r²SCAN+rVV10 gives rhombohedral Sb3AsTe3 (R3m, rhombohedral) a volume of 30.3 A^3/atom. r2SCAN meta-GGA predicts that Ge (P-6m2) has a volume of 22.9 A^3/atom. In experiments on Ge (Fd-3m), the volume is 22.64 Å³/atom (298 K, diffraction). r²SCANh gives rhombohedral Mg2NbO3(BO3) (R3, rhombohedral) a volume of 10.1 A^3/atom. r²SCAN+rVV10 gives tetragonal PbF2 (lead fluoride) (P4/nmm, tetragonal) a volume of 15.3 A^3/atom. As measured, PbF2 (Fm-3m) has a volume of 17.38 Å³/atom (diffraction). r2SCAN meta-GGA predicts that hexagonal Lu-Y-Mn-Co compound LuYMn2Co8 (P6/mmm, hexagonal) has a volume of 14.1 A^3/atom. r²SCAN+U gives monoclinic Li3Fe5O8 (lithium iron oxide) (C2/m, monoclinic) a volume of 9.5 A^3/atom. HSEsol gives tetragonal LiBaInP2 (lithium barium indium phosphide) (I-4m2, tetragonal) a volume of 22.5 A^3/atom. r²SCAN+rVV10 gives orthorhombic Pd3Ag2HgTe2 (palladium silver mercury telluride) (Pmma, orthorhombic) a volume of 19.3 A^3/atom. r²SCAN+rVV10 gives Ta5WSe3 (Pmmn) a volume of 18.7 A^3/atom. HSE06 hybrid DFT predicts that hexagonal KPbSb (potassium lead antimonide) (P63mc, hexagonal) has a volume of 38.7 A^3/atom. DFT (PBE) gives tetragonal ordered Cs2.5K0.5Au2 (I4/m, tetragonal) a volume of 56.6 A^3/atom. r²SCAN+U predicts that monoclinic TiVO4 (titanium vanadium oxide) (Cm, monoclinic) has a volume of 11.3 A^3/atom. r2SCAN meta-GGA predicts that rhombohedral Cu3Fe2O8 (copper iron oxide) (R3m, rhombohedral) has a volume of 10.5 A^3/atom. r2SCAN meta-GGA predicts that orthorhombic GdNiC2 (gadolinium nickel carbide) (Amm2, orthorhombic) has a volume of 12.4 A^3/atom. r²SCAN+rVV10 gives triclinic Tl2InBSe6 (P1, triclinic) a volume of 27.0 A^3/atom. r2SCAN meta-GGA gives Pr2Lu4O9 (Cm) a volume of 14.1 A^3/atom. r²SCAN+U gives orthorhombic LiPdVO4 (lithium palladium vanadium oxide) (Imma, orthorhombic) a volume of 12.7 A^3/atom. r²SCAN+U predicts that orthorhombic BaLaAgFeO5 (Pmmm, orthorhombic) has a volume of 14.1 A^3/atom. vdW-DF-cx gives trigonal Mg3O(OH)4 (P-3m1, trigonal) a volume of 8.4 A^3/atom. r2SCAN meta-GGA gives monoclinic Li2ZrBr4Cl2 (C2/c, monoclinic) a volume of 27.1 A^3/atom. r²SCAN+U+rVV10 predicts that orthorhombic VF2 (vanadium fluoride) (P21212, orthorhombic) has a volume of 12.1 A^3/atom. Measurements on VF2 (P42/mnm) find a volume of 12.44 Å³/atom (diffraction). r2SCAN meta-GGA predicts that LiAuF4 (P4/mcc) has a volume of 15.7 A^3/atom. In the lab, LiAuF4 (C2/c) shows a volume of 12.22 Å³/atom (diffraction). r2SCAN meta-GGA gives orthorhombic MnFeO2(OH)2 (Fdd2, orthorhombic) a volume of 8.2 A^3/atom. DFT (PBE) predicts that hexagonal Sm-Zn compound SmZn3 (P63/mmc, hexagonal) has a volume of 19.6 A^3/atom. r2SCAN meta-GGA gives trigonal Sc3C2Cl (P-3m1, trigonal) a volume of 15.0 A^3/atom. HSE06 hybrid DFT predicts that Zn3As2 (Pn-3m) has a volume of 20.5 A^3/atom. Experimentally, it has a volume of 19.61 Å³/atom (diffraction). r2SCAN meta-GGA gives V3NiSb4 (Pma2) a volume of 20.0 A^3/atom. r²SCAN+rVV10 gives orthorhombic K-Cd-Bi compound K2Cd3Bi4 (Cmce, orthorhombic) a volume of 30.6 A^3/atom. HSE06 hybrid DFT predicts that orthorhombic Ca2Ge (calcium germanide) (Pnma, orthorhombic) has a volume of 28.2 A^3/atom. As measured, Ca2Ge (P63mc) has a volume of 31.39 Å³/atom (diffraction). r²SCAN+rVV10 gives tetragonal AgAuBr4 (silver gold bromide) (I4/mcm, tetragonal) a volume of 26.9 A^3/atom. r²SCAN+rVV10 predicts that cubic Mn14Ni8Si7 (manganese nickel silicide) (Fm-3m, cubic) has a volume of 12.5 A^3/atom. r2SCAN meta-GGA gives tetragonal Ba-Sr-Rh-Sn compound BaSrRh2Sn2 (P4/nmm, tetragonal) a volume of 27.6 A^3/atom.